| Formula | Symmetry | Case | Theory | Remark | Result | experiment |
|---|---|---|---|---|---|---|
| Tc3Co | #194 | - | DFT (r2SCAN) | the magnetic order is undecided | largest atomic moment 0.92 μB; magnetisation 0.13 T; size of the spin polarisation at Fermi level 44 %; lead of parallel spins over the best other order 1 meV per magnetic atom | - |
| (110) Sc4ZnAl3 surface | #229 | - | DFT (r2SCAN) | - | surface energy 1.44 J/m2 | - |
| (10-12) SrAlSi surface | #187 | - | DFT (r2SCAN) | - | surface energy 0.94 J/m2 | - |
| HoBiS3 | #161 | - | DFT (r2SCAN) | - | volume 26.2 Å³/atom | - |
| In4SnSe4 | Pa-3 | - | DFT (r2SCAN) | - | net magnetic moment 0.00 μB/atom | - |
| CdSbSe2Cl | #12 | - | G0W0 from r2SCAN, with spin-orbit coupling where it matters, at 300 K | - | density-of-states mass of the holes by G0W0 1.99 mₑ | - |
| 2H-MoSe2 | P63/mmc | temperature: 300 | r2SCAN+rVV10 | - | lattice thermal conductivity in its best direction at 300 K by the Boltzmann equation in r2SCAN 49.11 W/(m K); mean lattice thermal conductivity with one isotope of each element at 300 K by the Boltzmann equation in r2SCAN 37.10 W/(m K); share of the heat-carrying phonons' scattering that is by four-phonon collisions at 300 K by the Boltzmann equation in r2SCAN 2.0 %; free path beyond which half of the heat is carried at 300 K by the Boltzmann equation in r2SCAN 121.5 nm; lattice thermal conductivity along a at 300 K by the Boltzmann equation in r2SCAN 49.11 W/(m K); lattice thermal conductivity along b at 300 K by the Boltzmann equation in r2SCAN 49.11 W/(m K) | thermal conductivity = 35 W/(m K) (in the basal plane, 295 K, time-domain thermoreflectance) |
| (001) Sr4Nb3O10 surface | #61 | - | DFT (r2SCAN) | - | work function 2.16 eV | - |